{"formula": "Y2InN3", "sg": "P-3m1, No. 164", "case": "-1% axial strain in the [0001] direction", "xc": "DFT (LDA)", "cell volume per atom [Å³/atom]": 13.3}
{"formula": "K2MgSnO4", "sg": "F-43m", "xc": "DFT (PBE)", "cell volume per atom [Å³/atom]": 21.9}
{"formula": "Ge2Ga2Te5", "sg": "P-3m1, No. 164", "xc": "optB88-vdW", "cell volume per atom [Å³/atom]": 28.3}
{"formula": "calcite-type vanadium(III) borate", "sg": "R-3c, No. 167", "case": "(0001) biaxial strain, ε = -2.4%", "xc": "DFT (PBEsol)", "cell volume per atom [Å³/atom]": 8.6, "observed": "unstrained VBO3 (R-3c): volume = 8.64 Å³/atom (diffraction)"}
{"formula": "bcc strontium", "xc": "LAK", "cell volume per atom [Å³/atom]": 56.3, "observed": "Sr (Fm-3m): volume = 56.32 Å³/atom (diffraction)"}
{"formula": "zinc tin nitride", "sg": "R3m, No. 160", "xc": "DFT (PBE)", "cell volume per atom [Å³/atom]": 14.1}
{"formula": "Al2AsSb", "sg": "P3m1, No. 156", "xc": "SevenNet-l3i5 (machine-learned potential)", "cell volume per atom [Å³/atom]": 26.9}
{"formula": "Mg2Zn3O5", "sg": "R3m, No. 160", "xc": "DFT (PBEsol)", "cell volume per atom [Å³/atom]": 11.8}
{"formula": "SrAu2", "sg": "P6/mmm", "case": "-1% biaxial strain in the (0001) plane", "xc": "PET-OMAD-S (machine-learned potential)", "cell volume per atom [Å³/atom]": 24.3, "observed": "unstrained SrAu2 (Imma): volume = 24.15 Å³/atom (diffraction)"}
{"formula": "TaNbS2Se2", "sg": "P3m1", "xc": "PBE+D3(BJ)", "cell volume per atom [Å³/atom]": 20.1}
{"formula": "SrYGaO4", "sg": "I4mm, No. 107", "xc": "MACE-MPA-0+D3(BJ) (machine-learned potential)", "cell volume per atom [Å³/atom]": 12.7}
{"formula": "Rb2LiRhCl6", "sg": "P-3m1", "xc": "DFT (PBEsol)", "cell volume per atom [Å³/atom]": 25.1}
{"formula": "WRu3O8", "sg": "R-3, No. 148", "xc": "MACE-MPA-0 (machine-learned potential)", "cell volume per atom [Å³/atom]": 10.3}
{"formula": "In2GeSiO7", "sg": "Cm, No. 8", "case": "(100) biaxial strain, ε = -0.8%", "xc": "DFT (PBEsol)", "cell volume per atom [Å³/atom]": 12.4}
{"formula": "Sc2InN3", "sg": "P4/mmm, No. 123", "xc": "DFT (PBEsol)", "cell volume per atom [Å³/atom]": 11.7}
{"formula": "AsAl3B2N6", "sg": "P3m1, No. 156", "case": "1.5 GPa", "xc": "rev-vdW-DF2", "cell volume per atom [Å³/atom]": 9.4}
{"formula": "CaZnGe2O6", "sg": "P4/mmm, No. 123", "xc": "DFT (PBE)", "cell volume per atom [Å³/atom]": 10.7, "observed": "CaZnGe2O6 (C2/c): volume = 12.01 Å³/atom (298 K, diffraction)"}
{"formula": "Sn7Si3", "sg": "Imm2, No. 44", "case": "(001) biaxial strain, ε = +1%", "xc": "DFT (PBEsol)", "cell volume per atom [Å³/atom]": 24.1}
{"formula": "HfTi3Si4", "sg": "Pm, No. 6", "case": "(001) biaxial strain, ε = -1.5%", "xc": "DFT (PBE)", "cell volume per atom [Å³/atom]": 15.3}
{"formula": "magnesium ferrite", "sg": "I4_1/amd, No. 141", "case": "-2.4% axial strain in the [100] direction", "xc": "PET-OMat-S (machine-learned potential)", "cell volume per atom [Å³/atom]": 11.0, "observed": "unstrained MgFe2O4 (P4122): volume = 9.98 Å³/atom (diffraction)"}
{"formula": "Li2Al2SiGe3O12", "sg": "P1, No. 1", "case": "+0.8% axial strain in the [100] direction", "xc": "rigid-ion Morse (force field)", "cell volume per atom [Å³/atom]": 10.6}
{"formula": "HfSn3O6", "sg": "P4/mmm, No. 123", "case": "2 GPa", "xc": "DFT (PBEsol)", "cell volume per atom [Å³/atom]": 13.5}
{"formula": "SiGe", "sg": "P-3m1", "xc": "DFT (PBEsol)", "cell volume per atom [Å³/atom]": 21.3}
{"formula": "ZrLi", "sg": "Pm-3m, No. 221", "xc": "WC", "cell volume per atom [Å³/atom]": 18.4}